DFT results

| formula | space group | case | method | average volume per atom [Å3/atom] | measured |
|---|---|---|---|---|---|
| ordered GeS0.25Se0.5Te0.25 | Pm | - | rev-vdW-DF2 | 24 | - |
| FeInNP | Pmm2 | +1.5% equibiaxial strain in (001) | PBEsol | 15 | - |
| ReO3-type O3W | - | -3% equibiaxial strain in (110) | rSCAN | 13 | unstrained O3W (P21/c): volume = 13.24 Å³/atom (diffraction) |
| ordered Mg0.5Zn0.5O | P3m1 | 38% unlike-species pairs, P3m1 ordering | SevenNet-0 (machine-learned potential) | 12 | - |
| ordered Ba0.5Sr0.5ZrO3 | Amm2 | +1.6% equibiaxial strain in (100) | MACE-MPA-0 (machine-learned potential) | 15 | - |
| YInGa2O6 | P-3m1 | - | PBEsol | 12 | - |
| InN | F-43m | - | MS2 | 16 | InN (P63mc): volume = 15.39 Å³/atom (diffraction) |
| ordered Sn0.25Ge0.25Si0.5O2 | Pm | -2.25% equibiaxial strain in (100) | r2SCAN | 9 | - |
| NbS2 | P-3m1 | - | optB88-vdW | 20 | - |
| Ag7O12V5 | C2 | - | PBE+U | 12 | - |
| ordered Sc0.25Ga0.25Al0.5N | P3m1 | - | PBE | 12 | - |
| rock-salt LaS | - | - | r2SCAN | 26 | volume = 25.08 Å³/atom (diffraction) |